First-principles data

Within r2SCAN meta-GGA, holmium iridium germanide (HoIrGe) (Pnma, no. 62) is found to have an average volume per atom of 18.4 A^3/atom.

Within r2SCAN+D4, ZrTiSe4 (P2/m) is found to have an average volume per atom of 24.2 A^3/atom. Experimentally, ZrTiSe4 (P2/m) has a volume of 23.13 Å³/atom (diffraction).

Within r2SCAN meta-GGA, ZrNbNi6 (P4/mmm) is found to have an average volume per atom of 12.5 A^3/atom.

Within r2SCAN meta-GGA, Pd3Au13 intermetallic (C2/m, no. 12) is found to have an average volume per atom of 17.0 A^3/atom.

Within r2SCAN meta-GGA, BaYNi intermetallic (Cmcm, no. 63) is found to have an average volume per atom of 32.3 A^3/atom.

Within vdW-DF3-opt2, Zr2BCl2 (R-3m, no. 166) is found to have an average volume per atom of 18.9 A^3/atom.

Hf4TiN5 (R-3m) was studied in r2SCAN meta-GGA, where its average volume per atom equals 11.2 A^3/atom.

manganese americium nitride (MnAm2N3) (Immm, no. 71) was studied in r2SCAN meta-GGA, where its average volume per atom equals 13.3 A^3/atom.

Nb6FeRh intermetallic (Pm-3, no. 200) was studied in r2SCAN+rVV10, where its average volume per atom equals 16.7 A^3/atom.

La2MgNi9 intermetallic (R3m, no. 160) was studied in r2SCAN meta-GGA, where its average volume per atom equals 14.3 A^3/atom.

La3SbO (Pm-3m, no. 221) was studied in r2SCAN+rVV10, where its average volume per atom equals 25.2 A^3/atom.

Cu2SBr (I-42d, no. 122) was studied in r2SCAN meta-GGA, where its average volume per atom equals 20.0 A^3/atom.

magnesium manganese niobium oxide (Mg2MnNb2O8) (C2/c, no. 15) was studied in r2SCAN meta-GGA, where its average volume per atom equals 11.3 A^3/atom.

Within r2SCAN+U, calcium nickel manganese oxide (Ca7Ni12MnO32) (Cm, no. 8) is found to have an average volume per atom of 10.9 A^3/atom.

K5BaTaP4 (Cc) was studied in HSE06 hybrid DFT, where its average volume per atom equals 32.5 A^3/atom.

Within r2SCAN+rVV10, Ga4Al4SnSb6Te (F-43m, no. 216) (no spin) is found to have an average volume per atom of 29.0 A^3/atom.

Within r2SCAN meta-GGA, calcium zirconium oxide (Ca2ZrO4) (Pbca, no. 61) is found to have an average volume per atom of 13.9 A^3/atom.

Within r2SCAN meta-GGA, KAuHg3 intermetallic (Cmcm, no. 63) is found to have an average volume per atom of 28.2 A^3/atom.

Within r2SCAN+U, barium vanadium oxide (Ba3V4O13) (C2/c, no. 15) is found to have an average volume per atom of 16.9 A^3/atom. Experiment gives it a volume of 16.68 Å³/atom (diffraction).

Within r2SCAN meta-GGA, silver gallium aluminum telluride (Ag2GaAlTe4) (I-4, no. 82) is found to have an average volume per atom of 30.7 A^3/atom.

Within r2SCAN meta-GGA, strontium thorium phosphide (SrThP2) (P63/mmc, no. 194) is found to have an average volume per atom of 27.7 A^3/atom.

Ag2ZnP2O7 (P42/mnm, no. 136) was studied in r2SCAN meta-GGA, where its average volume per atom equals 13.1 A^3/atom. When it is measured, the volume is 13.11 Å³/atom (diffraction).

Within r2SCAN meta-GGA, SmRh3C (Pm-3m) is found to have an average volume per atom of 14.6 A^3/atom.

Within GGA-PBEsol, zirconium boride (ZrB) (Cmcm, no. 63) is found to have an average volume per atom of 13.2 A^3/atom.

CsHf2Sb3O12 (R-3c, no. 167) was studied in PBE0, where its average volume per atom equals 18.5 A^3/atom.

calcium silver chloride (Ca3Ag2Cl8) (C2/m, no. 12) was studied in r2SCAN meta-GGA, where its average volume per atom equals 27.0 A^3/atom.

ZrTi7V16O56 (R-3) was studied in r2SCAN meta-GGA, where its average volume per atom equals 15.5 A^3/atom.

B4C (Cm, no. 8) was studied in r2SCAN+rVV10, where its average volume per atom equals 7.2 A^3/atom.

Within r2SCAN meta-GGA, Mg2AuAl intermetallic (Cmcm, no. 63) is found to have an average volume per atom of 18.5 A^3/atom.

Within GGA-PBEsol, Zr4SiN2 (Cmcm, no. 63) is found to have an average volume per atom of 15.0 A^3/atom.

CaCdSi2P4 (C2, no. 5) was studied in r2SCAN+rVV10, where its average volume per atom equals 21.2 A^3/atom.

Ba3As2P (P-62m, no. 189) was studied in HSE06 hybrid DFT, where its average volume per atom equals 35.1 A^3/atom.